DFT results

compound, symmetry, system, theory, remark, result, measured
cubic MoMnIrGe, "F-43m, #216", -, DFT (r2SCAN), doubtful, bulk modulus 214 GPa, -
orthorhombic FeCoNi3, "Imm2, #44", -, DFT-PBEsol, -, energy of formation -0.03 eV/atom, -
NiAs-type PtSb, P63/mmc, -, TM, -, volume 20.4 Å³/atom, volume 20.10 Å³/atom (diffraction)
Sc4PbAsTe2, P2/m, -, DFT (r2SCAN), -, energy of formation -1.23 eV/atom, -
rhombohedral LiSc4Co2, "R-3m, #166", -, hybrid DFT (HSE06), doubtful: it relaxed to a cell whose proportions differ from the given one's by over 8%, energy of formation 0.01 eV/atom, -
tetragonal Zn8In, "I4/mmm, #139", -, MS-B86bl, doubtful, density of states within about 0.2 eV of the Fermi level 0.294 states/eV per atom, -
tetragonal EuSe2, "P4/nmm, #129", on the lattice of LaSe2, DFT-PBEsol, -, density of states within about 0.2 eV of the Fermi level 1.770 states/eV per atom; spin polarisation near the Fermi level 87.30 %; largest spin moment on one atom 6.342 μB, -
Mg2PN3, Cmc21, +1.2% biaxial strain in the (100) plane, hybrid DFT (HSE06), -, calculated band gap 5.00 eV, "unstrained Mg2PN3 (Cmc21): band gap 5.3 eV (powder, N K-edge X-ray emission and absorption spectroscopy)"
tetragonal ordered W0.75Mo0.25O3, "I4mm, #107", -, SCAN, doubtful: it includes the strain energy of another functional's geometry, energy of formation -2.22 eV/atom, -
orthorhombic Cs4Ca4AsPSb2, "Aem2, #39", at 1.5 GPa, DFT-PBEsol, -, mean electron mass 0.46 m_e, -
orthorhombic Y2Pt3Pd3, "Pmmm, #47", +2% biaxial strain in the (001) plane, SevenNet-0 (machine-learned potential), -, "energy relative to the unstrained cell 5.836 meV/atom; mean in-plane stress, positive in tension 2.515 GPa", -
cubic MnCo7, "Fm-3m, #225", +1% biaxial strain in the (001) plane, SevenNet-l3i5 (machine-learned potential), -, "energy relative to the unstrained cell 0.964 meV/atom; mean in-plane stress, positive in tension 1.427 GPa", -
orthorhombic Ti2Ru7, "Fmmm, #69", +1% uniaxial strain along [001], DFT-PBEsol, -, volume 14.4 Å³/atom, -
trigonal InAl5SbAs5, "P3m1, #156", at 4 GPa, LAK, -, volume 24.3 Å³/atom, -
trigonal Mo2W2S7Te, "P3m1, #156", -, GFN1-xTB (tight binding), doubtful: it relaxed to a cell whose proportions differ from the given one's by over 8%, calculated band gap 0.90 eV, -
rhombohedral Cs4AsI, "R-3m, #166", P2/m order with 50% unlike pairs, hybrid DFT (HSE06), -, calculated band gap 0.37 eV, -